Calculated properties

| Formula | Symmetry | experiment | Theory | Result |
|---|---|---|---|---|
| half-Heusler HfIrBi | - | - | GGA-PBE | E_f -0.58 eV atom⁻¹ |
| rhombohedral Mg₂Ni₅O₄F₆ | #166 | - | r2SCAN+U | E_f -2.28 eV atom⁻¹ |
| cubic Cs₂ZnRu(CN)₆ | #225 | - | r2SCAN+rVV10 | cell volume per atom 18.4 Å^3/atom |
| orthorhombic TaPt₂ | #71 | - | r²SCAN | magnetization M 0.00 Bohr magnetons per atom |
| SnGe2N4 | Fd-3m | - | r²SCAN | cell volume per atom 11.0 Å^3/atom |
| hexagonal Gd₃CSe₂F | #194 | - | GGA-PBE | cell volume per atom 20.5 Å^3/atom |
| 2H-MoTe2 | P63/mmc | band gap 0.94 eV (room-temperature photoluminescence) | HSE06 | calculated band gap 1.49 eV |
| monoclinic NiPdF₄ | #14 | - | r²SCAN | maximum altermagnetic spin splitting 0.24 eV; mean altermagnetic spin-splitting energy ⟨ΔE⟩ 0.038 eV; altermagnetic (AM) stabilisation energy ΔE = min(E_non-AM) − min(EAM) 7.2 meV per magnetic atom |
| cubic LaNi₃N | #221 | - | r²SCAN | cell volume per atom 13.2 Å^3/atom |
| hexagonal calcium telluride | #194 | - | GGA-PBE | magnetization M 0.00 Bohr magnetons per atom |
| trigonal NaMn₂As₂ | #164 | - | r²SCAN | E_f -0.53 eV atom⁻¹ |
| monoclinic Li₃Sn | #10 | - | a learned potential, on a structure that the potential relaxed and DFT didn't | volume of the MLFF-optimized structure without DFT optimization 17.58 Å^3/atom; energy of formation ΔEf from a machine-learned interatomic potential at the geometry optimized with that potential rather than DFT -0.428 eV atom⁻¹; ΔE_MLIP vs. competing phases (MLIP-relaxed, not DFT-relaxed) 1 meV atom⁻¹ |
| tetragonal silver difluoride | #140 | AgF2 (alpha-AgF2, Pbca): band gap 2.2 eV (ceramic, spectroscopic ellipsometry) | DD-r2SCANH with spin-orbit coupling | calculated band gap 0.59 eV |
| NaOH·H2O | P21 | - | HSE06+D3 | calculated band gap 6.15 eV |
| orthorhombic Mn₃NiZnGa | #71 | - | r²SCAN | magnetization M 2.02 Bohr magnetons per atom |
| tetragonal Rb₂MnCl₂F₄ | #139 | - | r2SCAN+U | calculated band gap 2.10 eV |